DFT results

We ran GGA-PBEsol on IrCo₄Al₅ (space group P4/mmm) and found that its softest optical mode frequency at q = 0 (negative if unstable) is 87.47 cm^-1.

When Mn4Si7 (space group P-4c2) is calculated with GGA-PBEsol, the average volume per atom is 12 Å^3/atom. Measurements on Mn4Si7 (P-4c2) find a volume of 12.16 Å³/atom (diffraction).

When ZrCo₅NiGe₆ (space group Cmm2) (+2% biaxial strain in the (010) plane, other dimensions held) is calculated with r²SCAN (remark: doubtful: two programs disagree under PBEsol), the E(ε) − E(0) is 14.91 meV atom⁻¹.

We ran GGA-PBEsol on In₄Pb (space group P-3m1) and found that its mean density of states in a window of roughly ±0.2 eV centred on E_F is 0.443 states/eV per atom.

When NaRuO3 (space group R-3m) is calculated with r²SCAN-L, the mean density of states in a window of roughly ±0.2 eV centred on E_F is 0.523 states/eV per atom.

We ran r²SCAN on CoNi5Al (space group I4mm) and found that its mean density of states in a window of roughly ±0.2 eV centred on E_F is 0.956 states/eV per atom, its spin polarization near the Fermi level is -65.24 % and its highest spin moment of any atom is 1.975 μB.

When orthorhombic-I ZrO2 (space group Pbca) is calculated with PET-OMAD-S (machine-learned potential), the average volume per atom is 11 Å^3/atom. Measurements on ZrO2 (P21/c) find a volume of 11.72 Å³/atom (diffraction).

We ran r²SCAN+rVV10 on Ba₂MnNbO₆ (space group Fm-3m) (no spin) (remark: doubtful: it includes the strain energy of another functional's geometry) and found that its total energy relative to the ferromagnetically initialized calculation is 1896 meV per Mn atom.

We ran r²SCAN on ZrZnPbAl (space group Pmmm) (-2.4% biaxial strain in the (001) plane) and found that its first-shell Pb bond distance (max.) is 3.080 angstrom and its ε_⊥ (normal to the (001) plane) is 2.746 %.

We ran PBE+U on RbV4O9 (space group Ama2) and found that its lattice constant a is 10.43 angstrom, its length of lattice vector b is 7.235 angstrom and its c-axis length is 12.69 angstrom.

We ran HSE on Ta₂Pt₂SiGe (space group Pm) and found that its theoretical electronic band gap is 0.0 eV.

When Mo2Ru3IrCo2 (space group Pmm2) is calculated with r²SCAN, the ΔE_f is 0.0 eV per atom.

When PtPd₃Ni₂Si₃ (space group Amm2) (-0.75% biaxial strain in the (001) plane) is calculated with GGA-PBEsol, the average volume per atom is 13 Å^3/atom.

We ran MACE-MPA-0 (machine-learned potential) on Cd3Y3RhCuZn (space group P-62c) and found that its softest optical mode frequency at q = 0 (negative if unstable) is 52.46 cm^-1.

When In3Al2P5 (space group R3m) (-2% biaxial strain in the (11-20) plane) is calculated with GGA-PBEsol, the CBM effective mass is 0.39 mₑ.

When Ta6Te3S (space group Amm2) (at 2 GPa) is calculated with MGGAC (remark: doubtful), the mean density of states in a window of roughly ±0.2 eV centred on E_F is 0.590 states/eV per atom.